{"formula": "Ca2Ge", "sg": "Fm-3m", "case": "-1.5% biaxial strain in the (001) plane", "xc": "HSE", "calculated band gap [eV]": 0.94}
{"formula": "Si5C", "sg": "P3m1", "case": "-0.8% biaxial strain in the (0001) plane", "xc": "HSE", "density of states N(E) averaged over approximately E_F ± 0.2 eV [states/eV per atom]": 0.026, "total energy per atom referenced to zero strain [meV atom⁻¹]": 1.605, "mean biaxial stress (tension positive) [GPa]": -1.934}
{"formula": "LaZnSi", "sg": "P4/nmm", "xc": "GGA-PBEsol", "density of states N(E) averaged over approximately E_F ± 0.2 eV [states/eV per atom]": 0.926, "G_H [GPa]": 22.75, "isotropic Young's modulus in the Voigt–Reuss–Hill (VRH) scheme [GPa]": 60.14, "single-crystal elastic constant C11 [GPa]": 77.69, "single-crystal elastic constant C12 [GPa]": 36.55, "single-crystal elastic constant C13 [GPa]": 47.79}
{"formula": "AgCu5Si", "sg": "P4/mmm, No. 123", "xc": "PET-OMat-S (machine-learned potential)", "E_f [eV atom⁻¹]": 0.07}
{"formula": "Au2ScSb", "sg": "I4/mmm, No. 139", "xc": "HSE", "density of states N(E) averaged over approximately E_F ± 0.2 eV [states/eV per atom]": 0.329, "average v_F [10⁵ m/s]": 8.926}
{"formula": "ThBaRb2Se4", "sg": "P2/m, No. 10", "xc": "optB86b-vdW", "CBM effective mass [m0]": 0.71}
{"formula": "GeSSe", "sg": "P2_1/c, No. 14", "xc": "PET-OMAD-S+D3(BJ) (machine-learned potential)", "E_f [eV atom⁻¹]": -0.30}
{"formula": "TiGeO4", "sg": "I-4m2, No. 119", "case": "-2.4% equibiaxial strain in (001)", "xc": "GGA-PBEsol", "total energy per atom referenced to zero strain [meV atom⁻¹]": 12.37, "mean biaxial stress (tension positive) [GPa]": -7.463}
{"formula": "ZrY2P3", "sg": "I4/mmm, No. 139", "xc": "WC", "density of states N(E) averaged over approximately E_F ± 0.2 eV [states/eV per atom]": 0.270}
{"formula": "MgSrF4", "sg": "I4_1/a, No. 88", "xc": "vdW-DF2", "average volume per atom [A^3/atom]": 15.0, "observed": "MgSrF4 (P21): volume = 13.31 Å³/atom (298 K, diffraction)"}
{"formula": "PdTe", "sg": "Cmcm", "xc": "r²SCAN", "average volume per atom [A^3/atom]": 23.2, "observed": "PdTe (P63/mmc): volume = 21.17 Å³/atom (diffraction)"}
{"formula": "Gd2AsO2", "sg": "I4/mmm, No. 139", "xc": "GGA-PBEsol", "remark": "without LO-TO splitting", "highest phonon wavenumber at q = 0 (without LO–TO splitting) [1/cm]": 536}